Simulation summary

Calculations on the (001) surface of Hf2TiN3 (Immm) (14.0 Å film) with DFT-PBEsol yield a surface energy σ of 3.1 J/m².

With DFT (LDA), we obtain for boron nitride (P6̄m2) an electron effective mass of 0.80 m_0.

With PBE+D3, we obtain for the neutral S vacancy in a sheet of tin(IV) sulfide (36-atom cell, Sn-rich growth conditions) (remark: doubtful: it includes the strain energy of another functional's geometry) a defect formation enthalpy ΔH_f of 1.2 eV.

With revPBE, we obtain for the (010) surface of AuSe (C2/m) (7.5 Å film) an electron work function of 4.6 eV.

With optB86b-vdW, we obtain for Co substituting for Al (next to 6 Al, 1 Cu and 4 Pt) in PtCuAl3 (P-3m1) (1 in 18) (remark: doubtful: it includes the strain energy of another functional's geometry) a substitutional energy of 1.4 eV.

With PET-OMat-S (machine-learned potential), we obtain for a Li substitutional in gold (I4/mmm) ((001)-oriented, in-plane biaxial strain of +1.6%, 1 of 27 sites doped) a substitutional energy of -1.6 eV.

When bulk GaAs (zincblende, F-43m) is measured, the band gap is 1.42 eV (300 K, spectroscopic ellipsometry). Calculations on wurtzite gallium(III) arsenide(101̄0) surface (P6₃mc) (slab thickness = 3.5 Å) with optB88-vdW yield a computed minimum direct band gap of 1.811 eV.

With MACE-MPA-0 (machine-learned potential), we obtain for AlIn2GaO6 (R3) a polycrystalline shear modulus in the Voigt-Reuss-Hill approximation of 81.32 GPa, an isotropic Young's modulus in the Voigt–Reuss–Hill (VRH) scheme of 210.1 GPa, an elastic modulus C11 of 320.3 GPa, an elastic modulus C12 of 146.1 GPa, an elastic modulus C13 of 91.98 GPa and an elastic modulus C33 of 241.4 GPa.

Calculations on HfSnO₄(010) surface (Cmmm) (slab thickness = 13.6 Å) with DFT-PBE yield an electron affinity (EA) of 5.4 eV.

Calculations on cadmium orthosilicate (Pbam) with MACE-MPA-0 (machine-learned potential) yield a heat of formation of -1.8 eV/atom.

Calculations on Cs3Sn2PbI9 (P-3m1) with DFT-r2SCAN yield an atomic volume of 49 Å3/atom.

Calculations on a nanosheet of TaWSe₄ (C2/m) (2-layer-thick film) with DFT (LDA) yield a D(E) averaged from about 0.2 eV below to about 0.2 eV above E_F of 0.548 states/eV per atom.